FeNiB (Ima2), -1.2% uniaxial strain along [010]
functional: PBEsol
net spin moment: 0.67 μB per atom

Ta<sub>3</sub>CrO<sub>8</sub> (Immm)
functional: PBE
net spin moment: 0.22 μB per atom

VSn3S8, sheet, +1.5% biaxial strain in its plane
functional: PBEsol
remark: doubtful: the cells may be in different spin or electronic states, so their differences needn't come from the stated change
net spin moment: 0.08 μB per atom

BaMn<sub>2</sub>Ge<sub>2</sub>O<sub>8</sub> (P-1)
functional: PBE+U
net spin moment: 0.61 μB per atom

Mn<sub>3</sub>Fe<sub>3</sub>SnGe (P-6m2), at 5 GPa
functional: PBEsol
net spin moment: 1.28 μB per atom

IrCo (R-3m), -1.5% biaxial strain in the (0001) plane
functional: PBE
remark: not the ground state
net spin moment: 0.84 μB per atom

EuSrO2 (P4/mmm)
functional: PBE+U
net spin moment: 1.75 μB per atom

Cu2CdSnO4 (P-3m1), +1.5% biaxial strain in the (0001) plane, other dimensions held
functional: HSE06
net spin moment: 0.08 μB per atom

CdCePd (P-62m)
functional: PBEsol
net spin moment: 0.19 μB per atom

B2 MnPd
functional: r²SCAN
remark: not the ground state
net spin moment: 2.28 μB per atom

EuAlGe (P-6m2)
functional: r²SCAN
net spin moment: 2.40 μB per atom

EuAl2Si2 (P-3m1), +1.5% uniaxial strain along [0001], other dimensions held
functional: WC
net spin moment: 1.37 μB per atom
observed: unstrained EuAl2Si2 (P-3m1): saturation moment per atom = 1.4 μB (single crystal, in a saturating field, 2 K, SQUID magnetisation)

Ba<sub>3</sub>Fe<sub>2</sub>Ge<sub>4</sub>O<sub>14</sub> (C2)
functional: r²SCAN
net spin moment: 0.00 μB per atom

Fe<sub>2</sub>Ni (Cmme)
functional: optB86b-vdW
net spin moment: 1.72 μB per atom

ZrW<sub>4</sub>Ti<sub>3</sub>Si<sub>8</sub> (Pm), -0.75% uniaxial strain along [100]
functional: LDA
net spin moment: 0.00 μB per atom

trimanganese tetraoxide (Fdd2), -2.4% uniaxial strain along [001]
functional: PBEsol
net spin moment: 0.00 μB per atom
observed: unstrained Mn3O4 (spinel): saturation moment per atom = 0.264 μB

Fe<sub>6</sub>Co<sub>5</sub>Pt (Pmmm)
functional: PBEsol
net spin moment: 2.15 μB per atom

NiAuCo2In2 (P3m1)
functional: PBEsol
net spin moment: 0.28 μB per atom

BaLu2MnF10 (I4/mmm)
functional: r²SCAN
net spin moment: 0.36 μB per atom

filled skutterudite EuRu<sub>4</sub>P<sub>12</sub>
functional: PBE+U
net spin moment: 0.41 μB per atom
observed: saturation moment per atom = 0.253 μB (filled skutterudite, 5 K, at 5 T, only about 60% of Eu orders, impurity phases suspected)

PbCoAsO<sub>5</sub> (C2/m)
functional: PBE+U
net spin moment: 0.00 μB per atom

TaMnB<sub>2</sub> (Amm2)
functional: r²SCAN
net spin moment: 0.56 μB per atom

K<sub>2</sub>SrNiN<sub>6</sub>O<sub>12</sub> (Fm-3)
functional: BLYP
net spin moment: 0.09 μB per atom

CaMn<sub>2</sub>As<sub>2</sub> (P-3m1), -1% biaxial strain in the (0001) plane
functional: PBE
net spin moment: 0.00 μB per atom

Ti<sub>2</sub>Cr<sub>2</sub>AlN<sub>3</sub> (P6<sub>3</sub>mc), -1.5% biaxial strain in the (0001) plane
functional: PBE
remark: doubtful: a reported test of magnetic order or of stability may not show what is said of it
net spin moment: 0.47 μB per atom

iron palladium (R-3m)
functional: LDA (VWN)
net spin moment: 1.60 μB per atom
observed: Fe0.5Pd0.5 (alloy, Fm-3m): saturation moment per atom = 1.586 μB

Li4Mn5Sb3O16 (Cm)
functional: r²SCAN
net spin moment: 0.79 μB per atom

WReSe<sub>4</sub> (P-6m2)
functional: PBEsol
net spin moment: 0.04 μB per atom

CoPt (Pm-3m)
functional: MS2
net spin moment: 1.17 μB per atom
observed: CoPt (tetragonal, P4/mmm): saturation moment per atom = 1.18 μB

VNbS<sub>4</sub> (P-6m2), -1.2% biaxial strain in the (0001) plane
functional: HSEsol
net spin moment: 0.33 μB per atom

CsV<sub>3</sub>NbO<sub>9</sub> (Pmn2<sub>1</sub>)
functional: r²SCAN
net spin moment: 0.21 μB per atom

TiHf2NbO8 (Cmm2)
functional: PBE
net spin moment: 0.08 μB per atom